Computed values

L12 AuCu3 (Pm-3m), (111) surface, 6.4 Å film by EAM (force field) → surface formation energy 1.32 J/m2
Ta1 W1, (100)-oriented slab, with a thickness of about 8 Å by DFT-PBE → a-axis lattice constant 4.549 Å, lattice constant b 4.622 Å, nearest-neighbor distance averaged over all atoms 2.692 Å, thickness between the outermost atoms 6.310 Å
K1 Lu1 S2(11-20) slab (R-3m, no. 166), thickness t = 4.0 Å by HSE06@PBE → ionization potential (IP) 6.07 eV
MoSi3C4 (P3m1), neutral Mo vacancy, 32-atom cell by GFN1-xTB (tight binding) → average DOS within approximately ±0.4 eV of the Fermi level 0.320 states/eV per atom
Al3 As2 Sb1(11-20) slab (P3m1, no. 156), thickness t = 8.3 Å by DFT-PBE → nearest-neighbor distance averaged over all atoms 2.499 Å, z_max − z_min of the slab's atomic positions 7.305 Å, shortest interatomic distance 2.449 Å
Ga1 In2 Sb3(010) slab (Imm2, no. 44), thickness t = 6.9 Å by DFT-PBE → CBM depth below vacuum 4.44 eV
Al1 Cs1 H6 K1 Na1 (F-43m, no. 216) by DFT-PBE → direction-averaged hole mass mh (harmonic mean) 0.962 mₑ
Ag1 Hg2 In1 Y4(11-20) slab (R-3m, no. 166), thickness t = 7.8 Å by r2SCAN+rVV10 (remark: doubtful: it includes the strain energy of another functional's geometry) → surface formation energy 1.16 J/m2
ordered GeSe0.5Te0.5 (P2_1/m, no. 11) by r2SCAN+rVV10 (remark: doubtful: it includes the strain energy of another functional's geometry) → formation energy -0.09 eV/atom
C1 I1 Y1 (C2/m, no. 12) by DFT-PBE → average DOS within approximately ±0.2 eV of the Fermi level 0.286 states/eV per atom
As1 Bi1 Hf3 P1 Ru3 (P-6, no. 174) by DFT (LDA) → average DOS within approximately ±0.4 eV of the Fermi level 0.478 states/eV per atom, enthalpy of mixing ΔH_mix from the P3 end members Hf3Ru3BiAs2 and Hf3Ru3BiP2 -9.823 meV per atom
W2MoS6, neutral Mo-on-S antisite (next to 2 Mo and 1 W) in a sheet, 27-atom cell by DFT-PBEsol → total magnetic moment per cell 2 μB
ordered AgBr0.5I0.5 (R3m, no. 160), Se_Br defect, 1-in-7 replacement by DFT-PBEsol → a-axis lattice constant 4.448 Å, c-axis lattice parameter 21.59 Å, mean dopant-site bond length (CN = 4) 2.507 Å, relative change in volume per atom -1.163 %
Hf1 S4 Sn1 (Imma, no. 74) by DFT-PBE (remark: doubtful: it includes the strain energy of another functional's geometry) → formation energy -0.88 eV/atom
Co3 Ir1 Si4 (R3, no. 146) by MACE-MPA-0 (machine-learned potential) → formation energy -0.61 eV/atom
ordered InP0.2As0.8 (I-4, no. 82), Te_As defect, x_Te = 8.33% by DFT-PBEsol → a-axis lattice constant 9.632 Å, c-axis lattice parameter 6.101 Å, mean dopant-site bond length (CN = 4) 2.882 Å, relative change in volume per atom 2.503 %
C3 Mo2 W1 (P-6m2, no. 187) by DFT (r2SCAN) → average DOS within approximately ±0.2 eV of the Fermi level 0.181 states/eV per atom
Ga2C3N6 (R-3c) by DFT-PBEsol → formation energy -0.04 eV/atom
Ge1 N2 O1 Si1 (Cm, no. 8) by DFT (LDA) → formation energy -1.42 eV/atom
Fe2CoNi (Cmcm), (001) surface, 6.2 Å film by DFT (LDA) → average DOS within approximately ±0.2 eV of the Fermi level 1.029 states/eV per atom, spin polarization around the Fermi energy -63.06 %, largest on-site spin moment 2.816 μB
ordered Sr0.75Ca0.25 (P6_3/mmc, no. 194) by DFT (r2SCAN) → ΔE_mix vs. P63/mmc Sr and P63/mmc Ca 9.567 meV per atom
Ni2GeSi (Pmc21), (010) surface, 5.6 Å film by DFT-PBEsol → nearest-neighbor distance averaged over all atoms 2.262 Å, z_max − z_min of the slab's atomic positions 4.089 Å, shortest interatomic distance 2.224 Å
WSSe (Cm), sheet, 2 layers by DFT-PBE → theoretical energy band gap 1.28 eV; vs measured: WSSe (P3m1): optical gap 1.89 eV (film, 1 layer, 4 K, reflectance contrast and photoluminescence)
SnTaVS6 (P312), sheet, 2 layers by PBE+D3(BJ) → average DOS within approximately ±0.2 eV of the Fermi level 0.516 states/eV per atom, spin polarization around the Fermi energy 58.94 %, largest on-site spin moment 1.240 μB